hcp Pd (space group P63/mmc), +1% biaxial strain in the (10-10) plane; GFN1-xTB (tight binding); energy relative to the unstrained cell -0.339 meV/atom; mean in-plane stress, positive in tension 0.901 GPa
PbMgCu4 (space group P-6m2), at 10 GPa; DFT-PBEsol; lattice constant a 4.308 Å; lattice constant c 5.159 Å; density 9.725 g/cm³; mean distance to the nearest neighbour 2.472 Å
ScGe2SbTe5 (space group P3m1), at 0.5 GPa; DFT-HSE06 (remark: doubtful: the step to a band edge, which was taken from another method's bands, may not hold here); calculated smallest direct gap 0.601 eV
LiY6In (space group P-6m2); PET-MAD-S 1.6 (machine-learned potential); lowest optical phonon at the zone centre (negative if imaginary) -34.61 cm⁻¹
laffittite (HgAgAsS3); r²SCAN+D3(BJ); formation energy -0.26 eV/atom
HfSnS4 (space group Pmma); DFT-PBE; volume 25.7 Å³/atom
wurtzite HgTe (space group P6_3mc), (11-20)-plane biaxial strain: -1.5%; PET-MAD-S 1.6+D3(BJ) (machine-learned potential); volume 34.5 Å³/atom [experiment: unstrained HgTe (F-43m): volume 33.50 Å³/atom (diffraction)]
NbNaSe2 (space group P6_3/mmc), (0001)-plane biaxial strain: -1.2%; DFT-PBE (remark: doubtful); hole mass (harmonic mean over directions) 0.810 m_e
Ni3CoGe4 (space group Pm), uniaxial strain ε = -3% along [001]; DFT-PBE; density of states within about 0.2 eV of the Fermi level 0.345 states/eV per atom
Al3PAs2 (space group I-4m2); DFT-PBEsol; lattice constant a 3.966 Å; lattice constant c 16.81 Å; density 3.287 g/cm³; mean distance to the nearest neighbour 2.419 Å
Ga3P2As (space group P3m1), with the lattice vectors of In3P2As; DFT (LDA) (remark: doubtful); shear modulus (Hill average) 33.96 GPa; Young's modulus (Hill average) 68.03 GPa; elastic constant C11 68.99 GPa; elastic constant C12 2.54 GPa; elastic constant C13 -3.29 GPa; elastic constant C33 74.94 GPa
Ga4Cu4NiIr (space group P4mm), uniaxial strain ε = -2.25% along [001]; SevenNet-l3i5 (machine-learned potential); energy relative to the unstrained cell 1.818 meV/atom; uniaxial stress, positive in tension -2.087 GPa
Y2SSe2 (space group P-6m2); DFT-PBE; density 4.063 g/cm³; mean distance to the nearest neighbour 2.775 Å; lattice constant a 4.377 Å; lattice constant c 9.063 Å; mean distance from the Y site to its first shell of neighbours 2.844 Å
GeSi2O6 (space group C222), +0.8% uniaxial strain along [001]; PET-OMat-S (machine-learned potential); volume 14.9 Å³/atom
O3-CrKS2; DFT-r2SCAN; lattice constant a 3.648 Å; lattice constant c 21.25 Å; density 3.157 g/cm³; mean distance to the nearest neighbour 2.617 Å; shortest distance from K to its first shell of neighbours 3.105 Å; longest distance from K to its first shell of neighbours 3.105 Å [experiment: a = 3.618, c = 21.16 Å (α-NaFeO2 type, hexagonal axes)]
dolomite-type SrB2SnO6, (0001)-plane biaxial strain: +1%; PET-MAD-S 1.6 (machine-learned potential); volume 12.0 Å³/atom [experiment: unstrained SrB2SnO6 (R-3): volume 11.82 Å³/atom (diffraction)]
HfGeZr2O8 (space group P1), +1.5% uniaxial strain along [100], other dimensions held; DFT-PBE; energy relative to the unstrained cell 1.973 meV/atom; uniaxial stress, positive in tension 3.886 GPa
Sn5Si7 (space group Cm); PET-OMat-S (machine-learned potential); formation energy 0.16 eV/atom
SnTiS2Se2 (space group Pm), with the lattice vectors of ZrSnS2Se2; DFT (LDA); density of states within about 0.2 eV of the Fermi level 0.302 states/eV per atom
Ru2Co2PdNi3 (space group Pmm2); LDA (VWN); magnetic moment 0.49 μB/atom
Nb3ZrO8 (space group C222), with the lattice vectors of ZrTi3O8; DFT-PBEsol; density of states within about 0.4 eV of the Fermi level 0.586 states/eV per atom
MoWTi2C4 (space group C2/m), (001)-plane biaxial strain: +3%; DFT-r2SCAN; lattice constant a 10.54 Å; lattice constant b 3.151 Å; lattice constant c 5.228 Å; density 8.227 g/cm³; mean distance to the nearest neighbour 2.157 Å; shortest distance from Ti to its first shell of neighbours 2.150 Å
LaSbAl2O6 (space group R32), with the lattice vectors of LaSbFe2O6; DFT-PBE; calculated band gap 1.67 eV
orthorhombic BaI2, uniaxial strain ε = +2.25% along [100]; DFT-PBE; lowest optical phonon at the zone centre (negative if imaginary) 15.43 cm⁻¹; mean electronic relative permittivity 4.199